First-principles data

At the r²SCAN level, MgCd2Zn3Te6 (Cm) (-0.75% biaxial strain in the (010) plane) shows a volume of 31.3 Å³ per atom.

According to PET-OMAD-S+D3(BJ) (machine-learned potential), C4H6S2 (P21/c) has a volume of 10.5 Å³ per atom.

At the PET-OMat-S (machine-learned potential) level, Mg2NiAl (P63/mmc) (+0.75% uniaxial strain along [1-100]) shows a volume of 16.9 Å³ per atom.

At the PET-OMAD-S (machine-learned potential) level, AuSn4InSb4 (P2) shows a volume of 26.4 Å³ per atom.

According to GGA-PBEsol, HfZrNb4Mo2C6 (Pm) has a volume of 12.3 Å³ per atom.

According to GGA-PBEsol, CoNi3Al4 (Pmmm) (+2% biaxial strain in the (100) plane) has a volume of 11.8 Å³ per atom.

At the PET-OMat-S (machine-learned potential) level, Pt3Ni5Ge3Si5 (Cm) (at 6 GPa) shows a volume of 13.5 Å³ per atom.

At the MACE-MPA-0+D3(BJ) (machine-learned potential) level, SO3 (Ama2) shows a volume of 13.6 Å³ per atom. In experiments on SO3 (Pna21), the volume is 14.34 Å³/atom (diffraction).